At the DFT-PBE level, Li4Br3Cl (Pm-3m) shows a cell volume per atom of 20.0 A^3/atom.

According to MACE-MPA-0+D3(BJ) (machine-learned potential), YIn2AlO6 (R3) (+1.6% uniaxial strain along [0001]) has a cell volume per atom of 12.3 A^3/atom.

According to DFT-PBE, rock-salt LiCl (Fm-3m, No. 225) has a cell volume per atom of 17.1 A^3/atom. In the lab, LiCl (Fm-3m) shows a volume of 17.00 Å³/atom (diffraction).

According to DFT-PBEsol, ZrWSi2 (Pmmm) (at 6 GPa) has a cell volume per atom of 15.3 A^3/atom.

At the DFT-PBE level, zinc-blende AlAs (F-43m, No. 216) shows a cell volume per atom of 23.5 A^3/atom. Experimentally, it has a volume of 22.67 Å³/atom (diffraction).

According to Stillinger-Weber (force field), ordered Cd0.5Zn0.5Te (P-4m2, No. 115) has a cell volume per atom of 31.1 A^3/atom.

At the DFT-PBE level, InGa3O6 (Cm) (-2% uniaxial strain along [001]) shows a cell volume per atom of 11.8 A^3/atom.

At the PET-OMat-S (machine-learned potential) level, strontium zirconium zinc antimonide (SrZrZn4Sb4) (P2/m, No. 10) shows a cell volume per atom of 25.5 A^3/atom.

According to SCAN, face-centered cubic Pt (at 3 GPa) has a cell volume per atom of 14.8 A^3/atom. In experiments on Pt (Fm-3m) at ambient pressure, the volume is 15.09 Å³/atom (diffraction).

At the DFT-PBEsol level, RuMg (P4/mmm) shows a cell volume per atom of 15.1 A^3/atom.

According to MACE-MPA-0 (machine-learned potential), zinc-blende ZnTe (-3% uniaxial strain along [110]) has a cell volume per atom of 29.5 A^3/atom. Measurements on unstrained ZnTe (F-43m) find a volume of 28.22 Å³/atom (diffraction).

At the DFT-r2SCAN level, alpha-cristobalite-like CO2 (P41212) shows a cell volume per atom of 7.5 A^3/atom. In the lab, CO2 (Pa-3) shows a volume of 14.82 Å³/atom (150 K, diffraction).